First-principles data

At the r²SCAN level, As$_{2}$O$_{3}$ (space group No. 167) shows a ΔH$_{f}$ of -1.20 eV atom⁻¹. Measurements on As2O3 (phase not stated) find a formation enthalpy of -157 kcal/mol (298 K).
At the the study of adsorption in HSE06 (starting from r²SCAN's structures) level, a (310)-oriented surface of MgAg$_{6}$Al$_{2}$ (space group No. 71) shows an E$_{ads}$(O) from HSE06 of 0.34 eV.
According to r²SCAN+rVV10, Sr$_{2}$SiS$_{4}$ (space group No. 11) has a ΔH$_{f}$ of -1.84 eV atom⁻¹.
According to r²SCAN, Mn$_{3}$VON$_{3}$ (space group No. 160) has a density of 4.80 g/cc, a decomposition energy (negative if stable) of 32 meV per atom, an energy of cohesion of 5.02 eV atom⁻¹ and a D(E$_{F}$) of 0.03 per eV per atom.
According to r²SCAN, Ca$_{2}$MnPtSi$_{2}$O$_{10}$ (space group No. 13) has a maximum on-site magnetic moment of 2.41 μ_B, a saturation magnetization of 0.00 T and a lowest energy among non-FM spin configurations, referenced to FM of -36 meV per magnetic atom.
According to r²SCAN+D4, 2H-TaSe$_{2}$ (space group No. 194) has a bulk modulus of 42 GPa. Experimentally, TaSe2 (phase not stated) has a bulk modulus of 44 GPa.
At the r²SCAN+rVV10 level, Y$_{2}$CdSe$_{4}$ (space group No. 62) shows a V/N of 28.1 Å³/atom.
At the vdW-DF3-opt2 level, Li$_{2}$(NH$_{3}$)Te (space group No. 156) shows a theoretical E$_{g}$ (direct) of 2.34 eV.
According to r²SCAN, a (110)-oriented surface of Co$_{2}$P (space group No. 225) (remark: on (110), with the saddle 0.33 eV below the gas) has a r²SCAN barrier height E$_{b}$ for dissociative chemisorption of gaseous H$_{2}$O of 0.00 eV.
At the r²SCAN level, Na$_{3}$PtO$_{4}$ (space group No. 87) shows a net magnetic moment μ of 0.00 Bohr magnetons per atom.
According to r²SCAN, Ca$_{3}$Ir$_{4}$Ge$_{13}$ (space group No. 223) has a V/N of 18.5 Å³/atom.
At the r²SCAN level, a (010)-oriented surface of YSc$_{22}$MoSe$_{24}$S$_{24}$ (space group No. 1) shows a surface energy of 0.31 J/m².
At the HSE06 level, double perovskite Lu$_{2}$CoMnO$_{6}$ shows a theoretical E$_{g}$ (direct) of 3.30 eV, a density of 8.74 g/cc and a decomposition energy (negative if stable) of 15 meV per atom.
According to r²SCAN+rVV10, NiZnAs (space group No. 216) has a net magnetic moment μ of 0.00 Bohr magnetons per atom.
At the r²SCAN level, a (001)-oriented surface of Co$_{7}$Zn$_{4}$Si (space group No. 71) shows an electron work function of 4.59 eV.
According to r²SCAN, K$_{2}$O$_{2}$ (space group No. 64) has a V/N of 18.8 Å³/atom. Experimentally, K2O2 (Cmce) has a volume of 19.10 Å³/atom (diffraction).
According to r²SCAN, Nd$_{2}$MgHfO$_{6}$ (space group No. 14) has a G of 83 GPa and a modulus of elasticity of 211 GPa.
At the r²SCAN+U+rVV10 level, Cu$_{2}$O (space group No. 224) shows a V/N of 12.8 Å³/atom. Measurements on Cu2O (Pn-3m) find a volume of 12.96 Å³/atom (diffraction).
At the r²SCAN level, a (010)-oriented surface of Sc$_{3}$As$_{2}$S (space group No. 71) shows a surface energy of 0.70 J/m².
At the RPBE level, a (01-15)-oriented surface of Y$_{2}$Al$_{2}$Si$_{2}$As (space group No. 166) shows a DFT-RPBE adsorption energy E$_{ads}$ of N of -0.23 eV.
At the r²SCAN level, Sn$_{2}$Nb$_{3}$O$_{9}$ (space group No. 197) shows a ΔH$_{f}$ of -2.33 eV atom⁻¹.
At the the study of doping limits (r²SCAN, against HSE06's band edges) level, brannerite-type ZnV$_{2}$O$_{6}$ shows a p-type doping limit above the VBM of 1.77 eV and an n-type Fermi-level limit below E$_{C}$ of 0.70 eV.
At the r²SCAN level, a (001)-oriented surface of LiIO$_{3}$ (space group No. 62) shows a surface energy of 0.33 J/m².
At the the RPA on parting layers (on PBEsol's orbitals, with r²SCAN+rVV10's spacing and relaxation) level, TlGaO$_{2}$(OH)$_{2}$ (space group No. 8) shows a RPA exfoliation energy of 62.5 meV Å⁻².
According to r²SCAN+rVV10, Ta$_{7}$S$_{12}$ (space group No. 162) has an E$_{exf}$ of 27.1 meV Å⁻² and an E$_{exf}$ (no vdW term) of 5.9 meV Å⁻².
According to r²SCAN+rVV10, alpha-SnSe (space group Pnma) (no spin) has a ΔH$_{f}$ of -0.48 eV atom⁻¹. In experiments on SnSe (Pnma), the formation enthalpy is -91 kJ/mol.
According to r²SCAN, Nb$_{2}$GeB$_{3}$ (space group No. 63) has a ΔH$_{f}$ of -0.59 eV atom⁻¹.
According to HSE06, Ba$_{3}$Zn$_{2}$Sc$_{2}$As$_{2}$O$_{5}$ (space group No. 139) has a V/N of 17.8 Å³/atom.
At the r²SCAN level, Pb$_{2}$GeO$_{4}$ (space group No. 135) shows a net magnetic moment μ of 0.00 Bohr magnetons per atom.
At the optB86b-vdW level, 1T-NbTe$_{2}$ shows a Wulff shape elongation of 1, a flatness of the Wulff construction of 2.33, an area fraction of the dominant facet family in the Wulff shape of 34 %, an area-averaged γ of the equilibrium crystal shape (ECS) of 0.38 J/m², a 5 nm particle formation energy of -0.331 eV atom⁻¹ and a Wadell sphericity of the Wulff polyhedron of 0.84.
At the LDA level, a (0001)-oriented surface of Ho$_{3}$Er$_{3}$Ta$_{4}$B$_{20}$ (space group No. 191) shows a surface energy of 3.21 J/m².
According to r²SCAN, the triclinic Ba24AgN8F23 (110) surface (space group No. 1) has a surface energy of 0.28 J/m².